{"compound": "rubidium thallium iodide RbTlI2", "space_group": "No. 160", "method": "HSE06 hybrid DFT", "calculated direct gap E_g,dir [eV]": 3.687, "direction-averaged hole mass m_h (harmonic mean) [m₀]": 1.634}
{"compound": "CdHg2Se2Te", "space_group": "No. 36", "method": "HSE06 hybrid DFT", "calculated direct gap E_g,dir [eV]": 0.459}
{"compound": "BaBiS2F", "space_group": "P4/nmm", "system": "(100) surface, 4.2 Å film", "method": "HISS+SOC", "calculated direct gap E_g,dir [eV]": 2.467}
{"compound": "Sr3SiO", "space_group": "No. 62", "system": "(100) surface plane, 7.1 Å film", "method": "DFT (PBEsol)", "calculated direct gap E_g,dir [eV]": 0.168, "expt.": "Sr3SiO (Pnma): optical gap = 0.84 eV (from a Tauc plot for a direct gap, at room temperature, by diffuse reflectance, on a pressed powder)"}
{"compound": "RbKNaSb", "space_group": "F-43m", "system": "(110) surface, 8.6 Å film", "method": "HISS", "calculated direct gap E_g,dir [eV]": 0.789}
{"compound": "SbSeCl", "space_group": "R-3m", "system": "sheet, 5 layers", "method": "HSE12+SOC", "calculated direct gap E_g,dir [eV]": 1.558, "direction-averaged hole mass m_h (harmonic mean) [m₀]": 2.081}
{"compound": "MgCN2", "space_group": "R-3m", "system": "(11-20) surface, 6.5 Å film", "method": "DFT-LDA", "calculated direct gap E_g,dir [eV]": 3.684}
{"compound": "Pb7Se6Te", "space_group": "No. 12", "method": "HSE06 hybrid DFT", "calculated direct gap E_g,dir [eV]": 0.781}
{"compound": "La2YScO6", "space_group": "P21/c", "system": "(010) surface, 5.9 Å film", "method": "HSE06 hybrid DFT", "calculated direct gap E_g,dir [eV]": 4.400}
{"compound": "Cd2OSe", "space_group": "No. 122", "method": "r2SCAN meta-GGA", "calculated direct gap E_g,dir [eV]": 0.292}
{"compound": "SrSiAs2", "space_group": "No. 122", "system": "(110) surface plane, 10.1 Å film", "method": "N12-SX", "calculated direct gap E_g,dir [eV]": 2.078}
{"compound": "SnSSe", "space_group": "No. 10", "system": "2D sheet, 2 layers", "method": "HSE06+D3", "calculated direct gap E_g,dir [eV]": 1.776}
{"compound": "cesium palladium sulfide Cs2PdS2", "space_group": "No. 36", "system": "(100) surface plane, 7.4 Å film", "method": "r2SCAN meta-GGA", "calculated direct gap E_g,dir [eV]": 1.070}
{"compound": "FrNa2Bi", "space_group": "Pmmn", "system": "(100) surface, 8.2 Å film", "method": "HSE06 hybrid DFT", "remark": "doubtful: the gap is so narrow that the bands may be crossed or inverted", "calculated direct gap E_g,dir [eV]": 0.180}
{"compound": "potassium gold silver oxide K2AuAgO4", "space_group": "No. 38", "system": "(010) surface plane, 6.4 Å film", "method": "HSE06 hybrid DFT", "calculated direct gap E_g,dir [eV]": 2.052}
{"compound": "ordered Ga0.25Al0.75As0.25Sb0.75", "space_group": "No. 156", "system": "(11-20) surface plane, 4.3 Å film", "method": "HSE06 hybrid DFT", "calculated direct gap E_g,dir [eV]": 2.287}
{"compound": "lutetium orthotantalate (LuTaO4)", "space_group": "No. 12", "system": "(110) surface plane, 11.3 Å film", "method": "DFT (PBEsol)", "calculated direct gap E_g,dir [eV]": 4.098}
{"compound": "Hg3STe2", "space_group": "No. 44", "system": "(010) surface plane, 13.4 Å film", "method": "DFT-LDA", "remark": "doubtful: the gap is so narrow that the bands may be crossed or inverted", "calculated direct gap E_g,dir [eV]": 0.074}
{"compound": "cesium mercury gallium selenide CsHg2GaSe4", "space_group": "No. 23", "method": "HISS", "calculated direct gap E_g,dir [eV]": 2.751}
{"compound": "SrCuSeF", "space_group": "No. 129", "system": "(100) surface plane, 8.0 Å film", "method": "HSE06 hybrid DFT", "calculated direct gap E_g,dir [eV]": 2.293, "expt.": "SrCuSeF (P4/nmm): band gap = 2.8 eV (film, UV-vis-NIR optical transmission)"}
{"compound": "Li2H6PtO6", "space_group": "No. 147", "method": "TASK", "calculated direct gap E_g,dir [eV]": 3.472}
{"compound": "thallium monofluoride (TlF)", "system": "film, in (010) orientation,, about 9 Å thick, with K for the outermost Tl", "method": "rMGGAC", "calculated direct gap E_g,dir [eV]": 3.892}
{"compound": "dimagnesium tricarbide (Mg2C3)", "space_group": "No. 12", "system": "(100) surface plane, 18.6 Å film", "method": "DFT (PBEsol)", "calculated direct gap E_g,dir [eV]": 1.214}
{"compound": "vanadium tin oxide V2SnO6", "space_group": "No. 162", "system": "(11-20) surface plane, 7.3 Å film", "method": "HSE06 hybrid DFT", "calculated direct gap E_g,dir [eV]": 1.980}